- CuI [P-3m1]: HSE06+D3 calculated least direct gap 2.96 eV, density 6.25 g/cm³ [measured: CuI (F-43m): band gap 2.95 eV (298 K); CuI (marshite, F-43m): density 5.71 g/cm³ (X-ray density)]
- Pt1 S1 [P4<sub>2</sub>/m]: hybrid DFT (HSE06) calculated least direct gap 1.36 eV [measured: Pt1 S1 (P42/mmc): band gap 1.4 eV (powder, diffuse reflectance)]
- O9 Pb2 Re2 [P-1]: hybrid DFT (HSE06) calculated least direct gap 3.72 eV, calculated band gap with spin-orbit coupling 3.66 eV
- MgBe2S3 [Imm2]: hybrid DFT (HSE06) calculated least direct gap 4.14 eV, density 2.29 g/cm³, energy above competing phases 62 meV/atom
- Cd2 I1 P1 [I-42d]: hybrid DFT (HSE06) calculated least direct gap 1.99 eV, calculated band gap with spin-orbit coupling 1.85 eV
- As2 Cu1 Lu1 Zn1 [Pnma]: hybrid DFT (HSE06) calculated least direct gap 0.44 eV
- Fe1 Hf1 Te1 [F-43m]: hybrid DFT (HSE06) calculated least direct gap 2.26 eV, calculated band gap with spin-orbit coupling 1.79 eV
- Bi2 F2 Hf1 O4 [I4/mmm]: hybrid DFT (HSE06) calculated least direct gap 4.57 eV, density 9.78 g/cm³, energy above competing phases 40 meV/atom
- inverse spinel Mg<sub>2</sub>SnO<sub>4</sub> [Imma]: hybrid DFT (HSE06) calculated least direct gap 4.48 eV
- Cs3As7 [Cmc21]: hybrid DFT (HSE06) calculated least direct gap 2.15 eV, calculated band gap with spin-orbit coupling 2.12 eV
- Ga1 Se1 [Pnnm]: HSE06+D3 calculated least direct gap 2.23 eV, calculated band gap with spin-orbit coupling 1.97 eV, density 5.68 g/cm³, energy above competing phases 87 meV/atom [measured: Ga1 Se1 (2H epsilon layered hexagonal, P-6m2): smallest direct gap 2.02 eV (300 K, optical absorption); Ga1 Se1 (2H): band gap 2.1 eV (indirect); Ga1 Se1 (hexagonal, P63/mmc): density 5.03 g/cm³]
- B1 N2 Sc1 [R-3m]: hybrid DFT (HSE06) calculated least direct gap 4.28 eV, density 2.97 g/cm³, energy above competing phases 251 meV/atom